Simulation summary

Within r²SCAN, Ga5AlAs4Sb2 (No. 156) is found to have a cell length a of 4.107 angstrom, a lattice constant c of 20.36 angstrom, a ρ of 5.130 g/cc, a ⟨dNN⟩ of 2.490 angstrom, a d_min(Al–first shell) of 2.492 angstrom and a distance from aluminum to the furthest atom in its first coordination sphere of 2.677 angstrom.

Within GGA-PBEsol, the Cr-Fe-Ni compound CrFe2Ni5 (No. 139) (under biaxial strain of -3% in the (001) plane) (remark: doubtful) is found to have a cell length a of 4.777 angstrom, a lattice constant c of 7.298 angstrom, a ρ of 9.116 g/cc, a ⟨dNN⟩ of 2.389 angstrom, a d_min(Fe–first shell) of 2.389 angstrom and a distance from iron to the furthest atom in its first coordination sphere of 2.486 angstrom.

ordered TiNiGe0.25Si0.75 (No. 6) (-0.5% [100] uniaxial strain) was studied in GGA-PBEsol, where its cell length a equals 6.088 angstrom, its lattice constant b equals 3.652 angstrom, its lattice constant c equals 6.992 angstrom, its ρ equals 6.228 g/cc, its ⟨dNN⟩ equals 2.385 angstrom and its d_min(Ti–first shell) equals 2.558 angstrom.

Experiment gives unstrained In0.5Ga0.5Se (I4/mcm) a = 8.051, c = 6.317 Å (X-ray diffraction). Within r²SCAN, TlSe-type In0.5Ga0.5Se (+0.8% [110] uniaxial strain) is found to have a cell length a of 8.141 angstrom, a lattice constant c of 6.323 angstrom, a ρ of 5.429 g/cc, a ⟨dNN⟩ of 2.615 angstrom, a d_min(In–first shell) of 3.162 angstrom and a distance from indium to the furthest atom in its first coordination sphere of 3.450 angstrom.

Within GGA-PBEsol, the Pu-Ga compound PuGa (No. 139) (+1.5% [110] uniaxial strain) is found to have a cell length a of 6.238 angstrom, a lattice constant c of 8.382 angstrom, a ρ of 12.78 g/cc, a ⟨dNN⟩ of 2.842 angstrom, a d_min(Ga–first shell) of 2.637 angstrom and a distance from gallium to the furthest atom in its first coordination sphere of 2.637 angstrom.

ordered Mo0.5W0.5Co2Ni (No. 65) (under biaxial strain of +1.2% in the (010) plane) was studied in r²SCAN, where its cell length a equals 5.164 angstrom, its lattice constant b equals 6.899 angstrom, its lattice constant c equals 5.165 angstrom, its ρ equals 11.42 g/cc, its ⟨dNN⟩ equals 2.512 angstrom and its d_min(Mo–first shell) equals 2.511 angstrom.

platinum copper phosphide (Pt5CuP) (No. 123) was studied in r²SCAN, where its cell length a equals 3.872 angstrom, its lattice constant c equals 6.939 angstrom, its ρ equals 17.08 g/cc, its ⟨dNN⟩ equals 2.515 angstrom, its d_min(Cu–first shell) equals 2.738 angstrom and its distance from copper to the furthest atom in its first coordination sphere equals 2.789 angstrom.

tantalum tungsten vanadium sulfide (Ta2WVS8) (No. 44) (under 1.5 GPa pressure) was studied in r²SCAN+D3(BJ), where its cell length a equals 3.235 angstrom, its lattice constant b equals 23.87 angstrom, its lattice constant c equals 5.609 angstrom, its ρ equals 6.543 g/cc, its ⟨dNN⟩ equals 2.408 angstrom and its d_min(W–first shell) equals 2.390 angstrom.

the Co-Pd-Ni compound Co4PdNi (No. 8) was studied in GGA-PBEsol, where its cell length a equals 8.328 angstrom, its lattice constant b equals 2.529 angstrom, its lattice constant c equals 7.034 angstrom, its ρ equals 9.898 g/cc, its ⟨dNN⟩ equals 2.437 angstrom and its conventional unit cell angle β equals 114.8 °.

Within r²SCAN+rVV10, CdGe2Br6 (No. 12) (remark: doubtful: two programs disagree under rev-vdW-DF2) is found to have a cell length a of 17.13 angstrom.

In the lab, PdTe2 (P-3m1) shows a = 4.037, c = 5.132 Å (merenskyite) and a density of 8.29 g/cm³ (CdI2 type, polycrystal). Within r²SCAN, palladium telluride (PdTe2) (No. 164) is found to have a cell length a of 4.066 angstrom, a lattice constant c of 5.261 angstrom, a ρ of 7.972 g/cc, a ⟨dNN⟩ of 2.719 angstrom, a d_min(Te–first shell) of 2.719 angstrom and a distance from tellurium to the furthest atom in its first coordination sphere of 2.719 angstrom.

Within r²SCAN, TiAgAl3 (P3m1) (at 15 GPa) is found to have a cell length a of 4.156 angstrom, a lattice constant c of 5.334 angstrom, a ρ of 4.927 g/cc, a ⟨dNN⟩ of 2.525 angstrom, a d_min(Al–first shell) of 2.475 angstrom and a distance from aluminum to the furthest atom in its first coordination sphere of 2.981 angstrom.